- orthorhombic titanium niobium oxide (TiNbO4) (Imm2, orthorhombic): SevenNet-0 (machine-learned potential) average volume per atom 18.6 Å³/atom
- Sn3Ge4Si3 (Cm): GFN1-xTB (tight binding) average volume per atom 25.4 Å³/atom
- t-lanthanum orthovanadate, +2% (100) biaxial strain: PET-OMat-S (machine-learned potential) average volume per atom 16.0 Å³/atom; vs observed: unstrained LaVO4 (P21/c): volume = 13.90 Å³/atom (293 K, diffraction)
- rhombohedral indium gallium oxide (InGaO3) (R3c, rhombohedral), +1.6% (11-20) biaxial strain: DFT (PBEsol) average volume per atom 11.3 Å³/atom; vs observed: unstrained InGaO3 (P63/mmc): volume = 11.42 Å³/atom (diffraction)
- triclinic Te2Se7 (P1, triclinic), pressurized to 2 GPa: PET-OMAD-S (machine-learned potential) average volume per atom 24.1 Å³/atom
- Ti8C5 (R-3m), +0.5% biaxial strain in the (11-20) plane: DFT (PBEsol) average volume per atom 12.2 Å³/atom
- Cd8S7Se (P3m1): Stillinger-Weber (force field) average volume per atom 25.2 Å³/atom
- SiWO5 (Amm2): PET-OMat-S (machine-learned potential) average volume per atom 12.0 Å³/atom
- rhombohedral SnSiSb2 (R3m, rhombohedral): DFT (LDA) average volume per atom 33.4 Å³/atom
- rhombohedral Ga3Al2Sb3Bi2 (R3m, rhombohedral), +1% (0001) biaxial strain: PET-OMat-S (machine-learned potential) average volume per atom 32.0 Å³/atom
- AlB2-type chromium diboride, pressurized to 4 GPa: AM05 (remark: doubtful) average volume per atom 7.2 Å³/atom; vs observed: CrB2 (P6/mmm) at ambient pressure: volume = 7.82 Å³/atom (diffraction)
- simple cubic Ge (Pm-3m): LAK average volume per atom 20.4 Å³/atom; vs observed: Ge (Fd-3m): volume = 22.63 Å³/atom (298 K, diffraction)
- MnFePt6 (P4/mmm), +1% biaxial strain in the (001) plane: PET-OMat-S (machine-learned potential) average volume per atom 15.1 Å³/atom
- Cu3Au-type Ni3Pt, +0.75% (001) biaxial strain: PET-OMat-S (machine-learned potential) average volume per atom 12.2 Å³/atom
- monoclinic intermetallic CoPd2Au2Cu (Pm, monoclinic), -2% (001) biaxial strain: PET-OMat-S (machine-learned potential) average volume per atom 14.8 Å³/atom
- orthorhombic intermetallic WMo2 (Fmmm, orthorhombic), +2% (100) biaxial strain: DFT (LDA) average volume per atom 15.6 Å³/atom
- monoclinic tantalum platinum sulfide (TaPtS4) (P2/m, monoclinic), pressurized to 0.5 GPa: optB88-vdW average volume per atom 20.0 Å³/atom
- cubic manganese monotelluride (Fm-3m, cubic): DFT (r2SCAN) (remark: not the ground state) average volume per atom 25.3 Å³/atom; vs observed: MnTe (P63/mmc): volume = 26.62 Å³/atom (diffraction)
- soda niter (NaNO3): MACE-MPA-0 (machine-learned potential) average volume per atom 13.3 Å³/atom; vs observed: volume = 12.69 Å³/atom (diffraction)
- hexagonal platinum titanium silicide (Pt6TiSi2) (P-6, hexagonal), pressurized to 9 GPa: PET-OMat-S (machine-learned potential) average volume per atom 14.6 Å³/atom
- trigonal yttrium scandium aluminum oxide (YScAl2O6) (P-3m1, trigonal), -1.2% (10-10) biaxial strain: DFT (r2SCAN) average volume per atom 10.9 Å³/atom
- hexagonal VBC (P-6m2, hexagonal): DFT (LDA) average volume per atom 7.3 Å³/atom
- orthorhombic intermetallic Ni5Al3 (Cmmm, orthorhombic), -3% (001) biaxial strain: EAM (force field) average volume per atom 10.8 Å³/atom
- cubic dipalladium silicide (Fm-3m, cubic): DFT (r2SCAN) average volume per atom 15.3 Å³/atom; vs observed: Pd2Si (P-62m): volume = 13.94 Å³/atom (diffraction)